Calculated properties

1. AlNiCoMn [P4mm], [110], [001] shear strain component = +2.25%: DFT-PBE electronic density of states near the Fermi level (within about 0.2 eV) 0.482 states/eV per atom, spin polarization around the Fermi energy 31.76 %, largest local magnetic moment (spin contribution) 3.088 μ_B
2. ordered Sn0.5Ge0.5OS [Cmmm], under 4 GPa: DFT-PBE (remark: doubtful) electronic density of states near the Fermi level (within about 0.2 eV) 0.111 states/eV per atom
3. PbHfO3 [I4/m]: r2SCAN+rVV10 directional harmonic mean hole mass ⟨1/mh*⟩⁻¹ 1.153 mₑ
4. 2H-barium manganite [P6_3/mmc], spins antiparallel between neighbouring (0001) planes: AM05 largest local magnetic moment (spin contribution) 2.197 μ_B [experimental value: BaMnO3 (P63/mmc): ordered moment = 1.31 μB (for Mn, 1.7 K, neutron powder diffraction)]